How well do first-principles methods describe YTeH (P-6m2)?

Lattice constant c
- experiment: 4.155 Å
- calculated, r2SCAN: 4.231 Å

Lattice constant a
- experiment: 4.01 Å
- calculated, r2SCAN: 4.007 Å